DFT results

Calculations on CaMgS2 (R-3m, rhombohedral) with DFT-HSE06 yield a calculated bandgap energy of 3.77 eV. Calculations on Ge3SiTe4 (Pm-3m) with DFT-HSE06 yield a calculated bandgap energy of 0.00 eV. Calculations on CdGeP2 chalcopyrite with GW (G0W0 from r²SCAN) yield a calculated bandgap energy of 1.65 eV. Experimentally, it has a band gap of 1.8 eV. Calculations on palmierite-type Ba3Nb2O8 (R-3m) with GW (G0W0 from r²SCAN) yield a calculated bandgap energy of 6.71 eV. Calculations on KCu2AsS3 (P-1, triclinic) with DFT-HSE06 yield a calculated bandgap energy of 2.36 eV. With an optimally tuned hybrid with spin-orbit coupling, we obtain for CsY2CuS4 (Cmcm, orthorhombic) a calculated bandgap energy of 2.62 eV. Calculations on TiGa6 (I4/mmm) with DFT-r2SCAN yield a calculated bandgap energy of 0.00 eV. With rev-vdW-DF2, we obtain for PdThTe2 (P3m1) a calculated bandgap energy of 0.71 eV. Calculations on columbite-type MgV2O6 with DFT-HSE06 yield a calculated bandgap energy of 3.72 eV. Calculations on GaAsS3 (Cmc21, orthorhombic) with G0W0 with spin-orbit coupling yield a calculated bandgap energy of 1.43 eV. With DFT-HSE06, we obtain for Mg4TeSe3 (Pmn21, orthorhombic) a calculated bandgap energy of 3.49 eV. Calculations on Cs6Ni5F16 (Cmce, orthorhombic) with r²SCAN+U yield a calculated bandgap energy of 5.03 eV.